[DFT (r2SCAN)] Hf4Si5W (R-3m), pressurized to 3 GPa: cell volume per atom = 18 Å³/atom
[DFT (r2SCAN)] B2SiV5 T2 phase, -2% [001] uniaxial strain: cell volume per atom = 11 Å³/atom [expt.: unstrained B2SiV5 (I4/mcm): volume 11.38 Å³/atom (diffraction)]